[r2SCAN+rVV10] titanium aluminide (TiAl) [#8] (remark: doubtful: it includes the strain energy of another functional's geometry): heat of formation = -0.34 eV per atom; vs measured: TiAl (P4/mmm): formation enthalpy -75 kJ/mol
[DFT-LDA] Mn2SrBa2O8 [#166] (remark: doubtful: it includes the strain energy of another functional's geometry): heat of formation = -2.62 eV per atom
[DFT (r2SCAN)] delafossite InCuO2 [R-3m]: maximum zone-centre phonon frequency ω_max of the modelled cell = 676.9 cm-1
[PBEsol+DMFT] V2ZrS4Se2 [#164]: largest persistent d-electron local moment in the paramagnet = 0.900 μ_B, largest instantaneous d-shell magnetic moment = 1.960 μ_B, QP mass enhancement = 1.860
[DFT (PBEsol)] SbGaN2 [#160]: cell volume per atom = 14.2 Å³/atom
[DFT-LDA] scheelite zirconium germanate, under 5 GPa: cell volume per atom = 9.9 Å³/atom; vs measured: ZrGeO4 (I41/a) at ambient pressure: volume 10.41 Å³/atom (diffraction)
[DFT (PBEsol)] In4AsBi3 [#25]: θ_D from elastic constants = 154.2 K
[mBJ] ZnMg2O3 [#139], uniaxial strain ε = +2.4% along [110]: calculated bandgap = 4.26 eV